We ran a learned potential, quasi-harmonic to first order, on a structure that the potential relaxed and DFT didn't on BaPd5P3 [Cmcm] and found that its axial thermal expansivity (1/c)(dc/dT) at room temperature from an ML potential is 8.7 ppm/°C.
We ran r2SCAN with independent particles and G0W0's gap, where absorption reaches 1 per μm on NaTa(BO$_3$)$_2$ [R$\bar{3}$] (gap: G0W0, wavelength: 589, thickness: 500) (remark: by direct transitions alone, 0.34 eV above the indirect gap) and found that its photon energy at which the absorption coefficient reaches 1 μm⁻¹ is 7.11 eV.
When scandium oxybromide [Pmmn] is calculated with the Bethe-Salpeter equation (on r2SCAN's bands), the Bethe-Salpeter binding energy E$_b$ of the first singlet exciton is 0.751 eV, the splitting between the lowest singlet and the lowest bright exciton is 3 meV, the total oscillator strength of the lowest bright exciton is 2.41 per nm³, the f$_{osc}$ (first bright exciton, optimal polarization) is 7.2 per nm³ and the exciton singlet–triplet splitting is 95.1 meV.
We ran r2SCAN with independent particles and HSE06's gap, where absorption reaches 1 per μm on zinc silicate phase II (gap: HSE06, wavelength: 589, thickness: 500) (remark: by direct transitions alone, 0.25 eV above the indirect gap) and found that its photon energy at which the absorption coefficient reaches 1 μm⁻¹ is 4.99 eV.
We ran G₀W₀@r2SCAN on RbSeO$_2$F [Cc] and found that its smallest direct quasiparticle gap from G0W0 on top of r2SCAN is 5.99 eV and its difference between the direct and fundamental band gaps (G0W0 from r2SCAN) is 0.00 eV.
We ran r2SCAN+rVV10 on Pr2SiO4(CN2) [P-1] (remark: 4f moments left out) and found that its net spin moment is 0.00 μB per atom.
When tetragonal NH$_4$I is calculated with DD-r2SCANH with spin-orbit coupling, the excess of the smallest direct bandgap over the fundamental bandgap at the DD-r2SCANH level is 0.00 eV.
When PmCuOSe [P4/nmm] is calculated with r2SCAN, the density ρ is 7.32 g/cm3 and the formation energy with respect to competing phases is -10 meV/atom.
We ran PBE on LiMgRuGa [F$\bar{4}$3m] and found that its calculated bandgap energy is 0.00 eV.
We ran r2SCAN on CaSn2 [R-3m] and found that its formation energy from the elements is -0.53 eV atom⁻¹.
We ran r2SCAN+rVV10 on alpha-lead tin fluoride [P4/nmm] and found that its density ρ is 7.12 g/cm3, its formation energy with respect to competing phases is -6 meV/atom and its atomisation energy per atom is 4.21 eV atom⁻¹. In the lab, it shows a density of 6.57 g/cm³ (tetragonal, X-ray density).
We ran r2SCAN on ordered LiBa$_{0.5}$Sr$_{0.5}$F$_3$ [Fm$\bar{3}$m] and found that its density ρ is 4.92 g/cm3, its formation energy with respect to competing phases is 34 meV/atom and its atomisation energy per atom is 5.00 eV atom⁻¹.
We ran r2SCAN on Nd$_2$TiO$_2$Se$_3$ [Cmcm] and found that its formation energy from the elements is -2.60 eV atom⁻¹.
We ran r2SCAN on Ca3Mg3W2O12 [R3] and found that its mean atomic volume is 11.5 Å³/atom.
When Li$_3$CuCl$_4$ [Pm$\bar{3}$m] is calculated with r2SCAN, the calculated bandgap energy is 1.13 eV.
When V$_3$Te$_4$ [C2/m] is calculated with r2SCAN+rVV10, the mean atomic volume is 23.9 Å³/atom. As measured, V3Te4 (C2/m) has a volume of 22.29 Å³/atom (diffraction).
We ran r2SCAN on In$_5$Sn$_3$ [Pmma] and found that its formation energy from the elements is 0.04 eV atom⁻¹.
When ThP$_2$ [Pnma] is calculated with r2SCAN, the density ρ is 7.39 g/cm3, the atomisation energy per atom is 5.48 eV atom⁻¹ and the DOS at E$_F$ is 0.11 per eV per atom.
We ran r2SCAN on MoTcRh$_2$ [I$\bar{4}$m2] and found that its mean atomic volume is 14.2 Å³/atom.
We ran r2SCAN on ScNi$_4$Tl [F$\bar{4}$3m] and found that its formation energy from the elements is -0.25 eV atom⁻¹.
When protactinium dioxide [Fm$\bar{3}$m] is calculated with r2SCAN, the formation energy with respect to competing phases is -100 meV/atom and the DOS at E$_F$ is 0.65 per eV per atom.
When Ag$_3$SbSe$_4$ [Pmn2$_1$] is calculated with HSE06, the calculated E$_g$^dir is 0.88 eV.
When LiNiN [P-6m2] is calculated with PBEsol, the calculated bandgap energy is 0.00 eV.
When LiScIrSn [F$\bar{4}$3m] is calculated with r2SCAN, the formation energy from the elements is -0.78 eV atom⁻¹.
When Sr$_2$H$_3$I [P$\bar{3}$m1] is calculated with r2SCAN+rVV10, the formation energy from the elements is -1.04 eV atom⁻¹.
We ran r2SCAN on Zr5Ga4 [P63/mcm] and found that its mean atomic volume is 19.4 Å³/atom.
When Ba$_3$MoN$_3$H [P$\bar{6}$m2] is calculated with HSE06, the mean atomic volume is 19.8 Å³/atom.
We ran r2SCAN, from the Fermi surface on Mn5Si3-type Zr$_5$Si$_3$ and found that its mean plasma energy ħω_p is 2.78 eV.
We ran r2SCAN on YbClF [P4/nmm] and found that its calculated bandgap energy is 0.96 eV.
We ran r2SCAN+rVV10 on Mg$_3$B$_2$C$_4$N$_4$ [C2/m] and found that its formation energy from the elements is -0.09 eV atom⁻¹.
When WNiSi [Cmcm] is calculated with r2SCAN, the mean atomic volume is 12.1 Å³/atom.
We ran HSE06 on ordered In$_{0.5}$Ga$_{1.5}$O$_3$ [R3] and found that its calculated E$_g$^dir is 4.11 eV, its density ρ is 6.76 g/cm3 and its formation energy with respect to competing phases is 52 meV/atom. Experiment gives In0.5Ga1.5O3 (alloy, monoclinic beta-Ga2O3 type (dominant), C2/m) a band gap of 4.55 eV (film).